Simulation summary

formula  space group  system  method  result  expt.
Mo2Ru5Co  Amm2  -  DFT (PBEsol)  density of states within about 0.2 eV of the Fermi level 0.897 states/eV per atom  -
Ti2NbMoS8  C2/m  +1% biaxial strain in the (100) plane, other dimensions held  DFT (PBEsol)  mean distance to the nearest neighbour 2.415 Å; shortest distance from Nb to its first shell of neighbours 2.445 Å; longest distance from Nb to its first shell of neighbours 2.450 Å  -
In3Ti2AlO9  P-3m1  -  DFT (PBE)  density of states within about 0.4 eV of the Fermi level 0.177 states/eV per atom  -
copper thiochromite (CuCr2S4)  Fd-3m  started as I41/amd  DFT (LDA)  net magnetic moment 0.72 μB per atom  saturation moment per atom = 0.6571 μB (polycrystal, 4.2 K, pendulum magnetometer)